DFT results

PET-OMat-S (machine-learned potential) run on intermetallic Ti₂TaWAl₈ [Imm2] (remark: without LO-TO splitting) finished: highest phonon wavenumber at q = 0 (without LO–TO splitting) = 349 1/cm
PET-OMat-S (machine-learned potential) run on CaNaAsO₄ [Pnma] (remark: without LO-TO splitting) finished: highest phonon wavenumber at q = 0 (without LO–TO splitting) = 840 1/cm
SevenNet-0 (machine-learned potential) run on LaSr2NbO6 [P4/mmm] (remark: without LO-TO splitting) finished: highest phonon wavenumber at q = 0 (without LO–TO splitting) = 744 1/cm
RPBE+D3 run on CuAu-I AlGaAs₂ (remark: without LO-TO splitting) finished: highest phonon wavenumber at q = 0 (without LO–TO splitting) = 368 1/cm
PET-OMat-S (machine-learned potential) run on In4GaP2Sb3 [R3m] (remark: without LO-TO splitting) finished: highest phonon wavenumber at q = 0 (without LO–TO splitting) = 321 1/cm
DFT-PBEsol run on Sr₂ZnH₆ (strontium zinc hydride) [I4/mmm] (remark: without LO-TO splitting) finished: highest phonon wavenumber at q = 0 (without LO–TO splitting) = 1405 1/cm
DFT-PBEsol run on B₄AlNAs₄ [R3m], lattice fixed to that of B₄AlNP₄ (remark: without LO-TO splitting) finished: highest phonon wavenumber at q = 0 (without LO–TO splitting) = 996 1/cm
PET-OMat-S (machine-learned potential) run on intermetallic HfFeCo₃Ni₃ [P4mm] (remark: without LO-TO splitting) finished: highest phonon wavenumber at q = 0 (without LO–TO splitting) = 264 1/cm
DFT-PBE run on intermetallic LiRuIn₂ [Fm3̄m], +3% biaxial strain parallel to (110) (remark: doubtful: the differences between the cells may be largely numerical noise or rounding; without LO-TO splitting) finished: highest phonon wavenumber at q = 0 (without LO–TO splitting) = 345 1/cm
PET-OMat-S+D3(BJ) (machine-learned potential) run on In₂PAs [P3m1], +1% biaxial strain parallel to (0001) (remark: without LO-TO splitting) finished: highest phonon wavenumber at q = 0 (without LO–TO splitting) = 315 1/cm
SevenNet-0 (machine-learned potential) run on K₂SbNbO₆ [P4/mmm] (remark: without LO-TO splitting) finished: highest phonon wavenumber at q = 0 (without LO–TO splitting) = 759 1/cm
optB88-vdW run on ZrSe₂ (zirconium selenide) [P3̄m1] (remark: without LO-TO splitting) finished: highest phonon wavenumber at q = 0 (without LO–TO splitting) = 240 1/cm
DFT (r2SCAN) run on Al₃NP₂ [P3m1] (remark: without LO-TO splitting) finished: highest phonon wavenumber at q = 0 (without LO–TO splitting) = 691 1/cm
PET-OMAD-S (machine-learned potential) run on zinc-blende BiGa, under 1 GPa pressure (remark: without LO-TO splitting) finished: highest phonon wavenumber at q = 0 (without LO–TO splitting) = 179 1/cm
SevenNet-l3i5 (machine-learned potential) run on B2 RuTi, +3% axial strain in the [001] direction (remark: without LO-TO splitting) finished: highest phonon wavenumber at q = 0 (without LO–TO splitting) = 149 1/cm
CHGNet 0.3.0+D3(BJ) (machine-learned potential) run on rhombohedral BaTiO3 [R3m], +0.8% biaxial strain in the (10-10) plane (remark: without LO-TO splitting) finished: highest phonon wavenumber at q = 0 (without LO–TO splitting) = 503 1/cm [experimental value: unstrained BaTiO3 (R3m): highest zone-centre phonon 522 cm⁻¹ (single crystal, Raman scattering)]
SevenNet-l3i5 (machine-learned potential) run on Sr₂RuSnO₆ (strontium ruthenium tin oxide) [C2/m] (remark: without LO-TO splitting) finished: highest phonon wavenumber at q = 0 (without LO–TO splitting) = 693 1/cm
MACE-MPA-0+D3(BJ) (machine-learned potential) run on BaCaTi₂O₆ (barium calcium titanium oxide) [Imm2] (remark: without LO-TO splitting) finished: highest phonon wavenumber at q = 0 (without LO–TO splitting) = 788 1/cm
PET-OMat-S+D3(BJ) (machine-learned potential) run on Se [P3121], +3% biaxial strain in the (0001) plane (remark: without LO-TO splitting) finished: highest phonon wavenumber at q = 0 (without LO–TO splitting) = 212 1/cm [experimental value: unstrained Se (P3221): highest zone-centre phonon 237 cm⁻¹ (Raman-active A1 mode)]
optB88-vdW run on 1T-TiSe₂ [P3̄m1], under 6 GPa pressure (remark: without LO-TO splitting) finished: highest phonon wavenumber at q = 0 (without LO–TO splitting) = 317 1/cm
PET-OMat-S (machine-learned potential) run on TlAlSSe [R3m] (remark: without LO-TO splitting) finished: highest phonon wavenumber at q = 0 (without LO–TO splitting) = 348 1/cm
rigid-ion Morse (force field) run on MgCoO₂ (magnesium cobalt oxide) [P3m1] (remark: without LO-TO splitting) finished: highest phonon wavenumber at q = 0 (without LO–TO splitting) = 609 1/cm
PET-OMat-S (machine-learned potential) run on NbSSe, two-dimensional crystal, isotropic in-plane strain of +1% (remark: without LO-TO splitting) finished: highest phonon wavenumber at q = 0 (without LO–TO splitting) = 341 1/cm
DFT-PBE run on AuCuSnSb (gold copper tin antimonide) [P3m1] (remark: without LO-TO splitting) finished: highest phonon wavenumber at q = 0 (without LO–TO splitting) = 186 1/cm
MEAM (force field) run on intermetallic FeCo₄Ni₃ [P4̄m2] (remark: without LO-TO splitting) finished: highest phonon wavenumber at q = 0 (without LO–TO splitting) = 306 1/cm
PET-OMat-S+D3(BJ) (machine-learned potential) run on In4As3P [P-43m] (remark: without LO-TO splitting) finished: highest phonon wavenumber at q = 0 (without LO–TO splitting) = 294 1/cm
DFT-PBE run on PbZnTe₂ (lead zinc telluride) [P4̄m2] (remark: without LO-TO splitting) finished: highest phonon wavenumber at q = 0 (without LO–TO splitting) = 147 1/cm
DFT-PBEsol run on TaSi (tantalum silicide) [Cmmm] (remark: without LO-TO splitting) finished: highest phonon wavenumber at q = 0 (without LO–TO splitting) = 397 1/cm
PET-OMat-S (machine-learned potential) run on Co2OTe [P3m1] (remark: doubtful: it relaxed to a cell whose proportions differ from the given one's by over 8%; without LO-TO splitting) finished: highest phonon wavenumber at q = 0 (without LO–TO splitting) = 465 1/cm
PBE+D3(BJ) run on ZrCl4 [P2/c], -3% uniaxial strain along [100] (remark: without LO-TO splitting) finished: highest phonon wavenumber at q = 0 (without LO–TO splitting) = 397 1/cm
PET-OMAD-S (machine-learned potential) run on MgHgZn₂O₄ (magnesium mercury zinc oxide) [P3m1], under +4.5% shear between [0001] and [11̄00] (remark: without LO-TO splitting) finished: highest phonon wavenumber at q = 0 (without LO–TO splitting) = 588 1/cm
PET-OMat-S (machine-learned potential) run on Hf₆TaSi₇ (hafnium tantalum silicide) [C2/m] (remark: without LO-TO splitting) finished: highest phonon wavenumber at q = 0 (without LO–TO splitting) = 354 1/cm